Crystal	Symmetry	Theory	Calculated electronic band gap [eV]	experiment
AuSb4P5	P-3m1	r2SCAN+rVV10	0.00	-
rhombohedral Cu₃AsP	R3̄m	r2SCAN+rVV10	0.00	-
monoclinic intermetallic ScZrMn₃Co	Cm	r2SCAN	0.00	-
Zr6TaNb2C2N7	R-3m	r2SCAN	0.00	-
orthorhombic sodium gallium telluride (NaGaTe₂)	Pna2₁	r2SCANh	2.53	-
monoclinic K₃LiMg₂Mn₂Zn₇P₈Te	Cm	r2SCAN	1.05	-
triclinic palladium tin sulfide (Pd₂SnS₁₂)	P1	r2SCAN+rVV10	1.17	-
triclinic magnesium manganese tin oxide (Mg₂MnSnO₆)	P1̄	r2SCAN+U+rVV10	2.69	-
trigonal Cs₃(TeO₃)Cl	P3m1	r2SCANh	4.91	-
Sr6TiRu3TaO18	R3	HSE06	1.47	-
trigonal Ca₂SiO₄	P3̄m1	r2SCAN	5.00	-
monoclinic Rb₇K₂Pt₂C₄I₅	P2₁/m	HSE06	1.63	-
K4MnFe3O8	P-4	HSE06	2.80	-
Cs4Mg3F10	Cmce	HSE06	8.54	-
MnWO3(SeO4)	P21/c	HSE06+D3	2.16	-
monoclinic vanadium oxide (V₂O₅)	C2/m	GW (G0W0 from r2SCAN)	3.15	V2O5 (Pmmn): band gap = 2.06 eV (powder, diffuse reflectance)
tetragonal CaBr₂F₈	P4/mcc	HSE06	4.88	-
triclinic yttrium tin tantalum oxide (YSn₄Ta₃O₁₃)	P1	r2SCAN	1.77	-
CrRu	Pmma	PBEsol	0.00	-
triclinic Li₂₄Zr₆O₁₉(O₂)₅	P1	r2SCAN+rVV10	2.77	-
RuV2O5	P2/c	HSE06	1.56	-
trigonal Mg₃Be₂SiON₄	P3m1	GW (G0W0 from r2SCAN)	6.29	-
tetragonal barium scandium indium telluride (BaScInTe₄)	I4̄	DD-r2SCANH with spin-orbit coupling	1.98	-
CsNiO2	Cmce	r2SCAN+U	1.63	-
tetragonal potassium sodium ruthenium oxide (KNaRu₂O₆)	P4/mmm	r2SCAN	0.32	-
FrRb2As	Cmcm	r2SCAN	0.79	-
HgCd2TeSe2	Imm2	r2SCAN	0.36	-
orthorhombic N₃Cl	Pbcm	HSE06+D3	3.84	-
tetragonal strontium silver fluoride (SrAg₂F₄)	I4/mcm	r2SCAN+rVV10	2.19	-
tetragonal indium niobium ruthenium sulfide (InNbRuS₅)	I4̄	r2SCAN+rVV10	0.50	-
triclinic francium tungsten chloride (FrWCl₇)	P1̄	r2SCAN	0.29	-
monoclinic bismuth cobalt gallium oxide (BiCo₂GaO₅)	P2₁/c	HSE06+D3	3.07	-